Calculated properties

As measured, FeSi (P213) has a highest zone-centre phonon of 454 cm⁻¹ (cubic B20, single crystal, 4 K, far-infrared reflectivity).
Q: What does GGA-PBE give for ε-iron monosilicide (space group P213, No. 198) (remark: without LO-TO splitting)?
A: The highest optical phonon frequency at Γ is 464 cm⁻¹.